{"compound": "Si₄GeC", "space_group": "Pm, #6", "method": "DFT (PBEsol)", "mean atomic volume [A^3/atom]": 16}
{"compound": "InTe", "space_group": "C2/m", "experiment": "InTe (Fm-3m): volume = 29.22 Å³/atom (diffraction)", "method": "PET-MAD-S 1.6+D3(BJ) (machine-learned potential)", "remark": "doubtful: it relaxed to a cell whose proportions differ from the given one's by over 8%", "mean atomic volume [A^3/atom]": 32}
{"compound": "SrRuO3", "space_group": "Cmcm", "experiment": "SrRuO3 (Pnma): volume = 12.08 Å³/atom (diffraction)", "method": "DFT (PBE)", "mean atomic volume [A^3/atom]": 12}
{"compound": "rock-salt PbSe", "space_group": "Fm-3m", "experiment": "volume = 28.71 Å³/atom (diffraction)", "method": "DFT (PBEsol)", "mean atomic volume [A^3/atom]": 30}
{"compound": "ordered Ga₀.₅Al₀.₅N", "space_group": "P3m1, #156", "method": "r²SCAN+rVV10", "mean atomic volume [A^3/atom]": 11}
{"compound": "monoclinic Cu2GeS3", "space_group": "Cc", "method": "DFT (PBEsol)", "mean atomic volume [A^3/atom]": 18}
{"compound": "Ag₃Ir", "space_group": "Pm3̄m, #221", "method": "MACE-MPA-0 (machine-learned potential)", "mean atomic volume [A^3/atom]": 17}
{"compound": "rhombohedral bismuth selenide", "experiment": "volume = 28.38 Å³/atom (diffraction)", "method": "PET-OMAD-S+D3(BJ) (machine-learned potential)", "mean atomic volume [A^3/atom]": 27}
{"compound": "NiCu₂", "space_group": "Fm3̄m, #225", "method": "DFT (PBE)", "mean atomic volume [A^3/atom]": 14}
{"compound": "MnFeNi₂", "space_group": "Pmmm, #47", "method": "DFT (PBE)", "mean atomic volume [A^3/atom]": 12}
{"compound": "orthorhombic PtSi", "space_group": "Pnma", "experiment": "volume = 14.95 Å³/atom (diffraction)", "method": "MACE-MPA-0 (machine-learned potential)", "mean atomic volume [A^3/atom]": 15}
{"compound": "BaGa₅", "space_group": "P6/mmm, #191", "method": "DFT (PBEsol)", "mean atomic volume [A^3/atom]": 22}
{"compound": "Cs3TlSn2Cl12", "space_group": "P-4m2", "method": "r2SCAN meta-GGA", "mean atomic volume [A^3/atom]": 31}
{"compound": "ordered In₀.₅Al₀.₅P₀.₅Sb₀.₅", "space_group": "R3m, #160", "method": "DFT (PBEsol)", "mean atomic volume [A^3/atom]": 27}
{"compound": "BaSrMoO₄", "space_group": "I4mm, #107", "method": "DFT-LDA", "mean atomic volume [A^3/atom]": 14}
{"compound": "GeSi₅", "space_group": "C2/m, #12", "method": "DFT (PBE)", "mean atomic volume [A^3/atom]": 21}
{"compound": "Ag2Al5", "space_group": "R-3m", "method": "EAM (force field)", "mean atomic volume [A^3/atom]": 17}
{"compound": "Hf3P2S3", "space_group": "P-62m", "method": "DFT (PBEsol)", "mean atomic volume [A^3/atom]": 19}
{"compound": "Ti₃CN₂", "space_group": "P3̄m1, #164", "method": "DFT (PBE)", "mean atomic volume [A^3/atom]": 10}
{"compound": "CdI2-type magnesium chloride", "experiment": "volume = 22.68 Å³/atom (diffraction)", "method": "rVV10", "mean atomic volume [A^3/atom]": 22}
{"compound": "KNaH2", "space_group": "P4/mmm", "method": "PET-OMat-S (machine-learned potential)", "mean atomic volume [A^3/atom]": 19}
{"compound": "ordered Al₀.₂₅In₀.₇₅Sb", "space_group": "P4̄3m, #215", "method": "DFT (PBEsol)", "mean atomic volume [A^3/atom]": 33}
{"compound": "1T-titanium diselenide", "experiment": "volume = 21.80 Å³/atom (diffraction)", "method": "PBE+D3(BJ)", "mean atomic volume [A^3/atom]": 21}
{"compound": "ordered Sn₀.₀₆₂₅Ge₀.₃₁₂₅Si₀.₆₂₅", "space_group": "P1, #1", "method": "DFT (PBE)", "mean atomic volume [A^3/atom]": 22}
{"compound": "CdI2-type magnesium bromide", "method": "PBE+D3(BJ)", "mean atomic volume [A^3/atom]": 26}
{"compound": "Pb₂CGe", "space_group": "R3m, #160", "method": "DFT (PBE)", "mean atomic volume [A^3/atom]": 26}
{"compound": "ordered Ga₀.₆Al₀.₄P₀.₂As₀.₈", "space_group": "Cm, #8", "method": "DFT (PBE)", "mean atomic volume [A^3/atom]": 23}
{"compound": "antimony telluride", "space_group": "R3̄m, #166", "experiment": "volume = 31.97 Å³/atom (302 K, diffraction)", "method": "PBE+D3(BJ)", "mean atomic volume [A^3/atom]": 31}
{"compound": "rhombohedral vanadium sesquioxide", "experiment": "volume = 9.88 Å³/atom (diffraction)", "method": "DFT (PBEsol)", "mean atomic volume [A^3/atom]": 9}
{"compound": "ordered Hf₀.₅Ti₀.₅WO₄", "space_group": "P1, #1", "method": "PET-OMat-S (machine-learned potential)", "mean atomic volume [A^3/atom]": 11}
{"compound": "ordered Hf₀.₅Ti₀.₅Ge₀.₅Si₁.₅", "space_group": "C2, #5", "method": "DFT (PBEsol)", "mean atomic volume [A^3/atom]": 15}
{"compound": "NbPt₂Al₃", "space_group": "Pmc2₁, #26", "method": "MACE-MPA-0 (machine-learned potential)", "remark": "doubtful: it relaxed to a cell whose proportions differ from the given one's by over 8%", "mean atomic volume [A^3/atom]": 15}